DFT results

Calculations on NaBaAgHfS₄ (I4̄) with hybrid DFT (HSE06) yield a computed electronic band gap of 2.98 eV.
With DFT (PBEsol), we obtain for Sr₂FeAsO₆ (I4/m) (no spin) a computed electronic band gap of 0.00 eV.
Calculations on BeCd6Te7 (R3) with HSEsol yield a computed electronic band gap of 1.81 eV.
With DFT-LDA, we obtain for ZnAl₂SnN₄ (Pm) (-1% biaxial strain in the (001) plane) a computed electronic band gap of 1.07 eV.
With DFT-LDA, we obtain for Zr₄NbN₄ (I4/m) a computed electronic band gap of 0.00 eV.
Calculations on LaNiCuSi₂ (P4/nmm) (+1.5% biaxial strain in the (001) plane) with MS-PBEl yield a computed electronic band gap of 0.00 eV.
Calculations on Zr₂PdAg₃Al₂ (P3m1) with hybrid DFT (HSE06) yield a computed electronic band gap of 0.00 eV.
Calculations on CaZn2O3 (Immm) with DFT (PBEsol) yield a computed electronic band gap of 1.26 eV.
With HSE03, we obtain for A15 V₃Co (+2% uniaxial strain along [110]) a computed electronic band gap of 0.00 eV.
With DFT (PBEsol), we obtain for Li₄NCl (R3̄m) (-1.5% biaxial strain in the (10-10) plane) a computed electronic band gap of 1.66 eV.
Calculations on Sn₂GeS₆ (R3̄) with PBE0 yield a computed electronic band gap of 2.83 eV.
Experimentally, unstrained MoP2 (orthorhombic Cmc21) has a band gap of 0 eV (metallic, no gap). With DFT (r2SCAN), we obtain for MoP2 (C2/m) (+2.4% uniaxial strain along [001], other dimensions held) a computed electronic band gap of 0.00 eV.